{"compound": "ordered Zr0.5Ti0.5Se2", "space_group": "P2/m", "system": "biaxial ε_∥ = +0.75%, (100) plane", "method": "PBE+D3(BJ)", "average volume per atom [Å³ per atom]": 22.6, "observed": "unstrained Zr0.5Ti0.5Se2 (P2/m): volume = 23.13 Å³/atom (diffraction)"}
{"compound": "Ge1 Li8 O6", "space_group": "P6_3cm", "method": "rigid-ion Morse (force field)", "average volume per atom [Å³ per atom]": 9.6, "observed": "volume = 9.37 Å³/atom (diffraction)"}
{"compound": "YScInN3", "space_group": "Imm2", "method": "GGA-PBEsol", "average volume per atom [Å³ per atom]": 12.7}
{"compound": "Ag1 Au2 Pt1", "space_group": "P2/m", "method": "GGA-PBE", "average volume per atom [Å³ per atom]": 17.2}
{"compound": "Se5 Ta1 V1", "space_group": "I4mm", "method": "rev-vdW-DF2", "average volume per atom [Å³ per atom]": 37.1}
{"compound": "Cu2 S3 Sc2 Se1", "space_group": "C2", "system": "under an applied pressure of 1 GPa", "method": "PET-MAD-S 1.6 (machine-learned potential)", "average volume per atom [Å³ per atom]": 21.3}
{"compound": "Ir1 O5 W1", "space_group": "Amm2", "system": "biaxial ε_∥ = -0.8%, (001) plane", "method": "rSCAN", "average volume per atom [Å³ per atom]": 12.9}
{"compound": "Co1 Fe2 Pd1", "space_group": "P4/mmm", "system": "biaxial ε_∥ = -1%, (001) plane", "method": "EAM (force field)", "average volume per atom [Å³ per atom]": 12.4}
{"compound": "Cd1 O3 Zn2", "space_group": "Cm", "system": "[100] axis strained uniaxially by +1.5%", "method": "PBE+D3", "average volume per atom [Å³ per atom]": 13.6}
{"compound": "O7 Sc2 Ti2", "space_group": "C2/m", "system": "biaxial ε_∥ = +1.5%, (010) plane", "method": "r²SCAN", "average volume per atom [Å³ per atom]": 13.3}
{"compound": "Co8 Mo1 Nb2 Ta1", "space_group": "P-4m2", "method": "MACE-MPA-0 (machine-learned potential)", "average volume per atom [Å³ per atom]": 12.6}
{"compound": "CoSi", "space_group": "P63/mmc", "system": "started as wurtzite", "method": "r²SCAN", "average volume per atom [Å³ per atom]": 14.5}
{"compound": "Ag2 Al5 Co1", "space_group": "P-3m1", "method": "EAM (force field)", "remark": "doubtful: it relaxed to a cell whose proportions differ from the given one's by over 8%", "average volume per atom [Å³ per atom]": 16.1}
{"compound": "Ag1 Bi1 O2", "space_group": "Pmc2_1", "system": "biaxial ε_∥ = +2%, (001) plane", "method": "GGA-PBE", "average volume per atom [Å³ per atom]": 16.9}
{"compound": "ordered NiGe0.25Si0.75", "space_group": "P2_1", "system": "biaxial ε_∥ = -3%, (001) plane", "method": "CHGNet 0.3.0 (machine-learned potential)", "average volume per atom [Å³ per atom]": 12.3}
{"compound": "beta-LiVAsO5", "system": "[100] axis strained uniaxially by -0.75%", "method": "SevenNet-0 (machine-learned potential)", "average volume per atom [Å³ per atom]": 11.9, "observed": "unstrained LiVAsO5 (Pnma): volume = 11.39 Å³/atom (diffraction)"}
{"compound": "Si2 Ta1 Ti1", "space_group": "P-6m2", "system": "[001] axis strained uniaxially by +1.2%", "method": "GGA-PBEsol", "average volume per atom [Å³ per atom]": 15.2}
{"compound": "trinickel boride (Ni3B)", "space_group": "Pnma", "system": "under an applied pressure of 6 GPa", "method": "r²SCAN", "average volume per atom [Å³ per atom]": 9.0, "observed": "Ni3B (Pnma) at ambient pressure: volume = 9.48 Å³/atom (293 K, diffraction)"}
{"compound": "Hf1 Li2 N2", "space_group": "P-3m1", "method": "GGA-PBE", "average volume per atom [Å³ per atom]": 10.1}
{"compound": "ordered In0.25Ga0.75Te", "space_group": "P3m1", "system": "biaxial ε_∥ = +1%, (0001) plane", "method": "MACE-MPA-0+D3(BJ) (machine-learned potential)", "average volume per atom [Å³ per atom]": 31.0}
{"compound": "WSbI", "space_group": "P-6m2", "system": "at 4.5 GPa", "method": "rev-vdW-DF2", "average volume per atom [Å³ per atom]": 22.6}
{"compound": "titania (TiO2)", "space_group": "P3_121", "method": "AM05+U", "average volume per atom [Å³ per atom]": 20.9, "observed": "TiO2 (P42/mnm): volume = 10.40 Å³/atom (diffraction)"}
{"compound": "Cd2 S3 Se3 Sn4", "space_group": "P2/m", "system": "biaxial ε_∥ = +3%, (100) plane", "method": "GGA-PBEsol", "average volume per atom [Å³ per atom]": 24.5}
{"compound": "Cd3SeTe2", "space_group": "Imm2", "system": "+2.25% biaxial strain in the (001) plane", "method": "GGA-PBEsol", "average volume per atom [Å³ per atom]": 32.5}
{"compound": "ordered Sc0.75Ga0.25N", "space_group": "C2/m", "method": "GGA-PBEsol", "average volume per atom [Å³ per atom]": 10.8}
{"compound": "Cd5S3Se2", "space_group": "R3m", "system": "+1% biaxial strain in the (0001) plane", "method": "Stillinger-Weber (force field)", "average volume per atom [Å³ per atom]": 26.3}
{"compound": "tetragonal perovskite lead titanium oxide", "method": "AM05", "remark": "doubtful: it relaxed to a cell whose proportions differ from the given one's by over 8%", "average volume per atom [Å³ per atom]": 13.3, "observed": "volume = 12.66 Å³/atom (90 K, diffraction)"}
{"compound": "Al1 As3 Ga2", "space_group": "Imm2", "method": "PBE+D4", "average volume per atom [Å³ per atom]": 22.8}
{"compound": "LaHf3Bi5", "space_group": "P-62m", "system": "at 3 GPa", "method": "GGA-PBE", "average volume per atom [Å³ per atom]": 37.9}
{"compound": "Ru2CTe", "space_group": "Pmn21", "system": "-1.6% biaxial strain in the (001) plane", "method": "GGA-PBE", "average volume per atom [Å³ per atom]": 15.5}
{"compound": "antifluorite magnesium stannide", "space_group": "Fm-3m", "method": "GGA-PBE", "average volume per atom [Å³ per atom]": 26.3, "observed": "volume = 25.80 Å³/atom (diffraction)"}
{"compound": "Cu1 Ga1 Pt1", "space_group": "F-43m", "method": "PET-OMat-S (machine-learned potential)", "average volume per atom [Å³ per atom]": 16.2}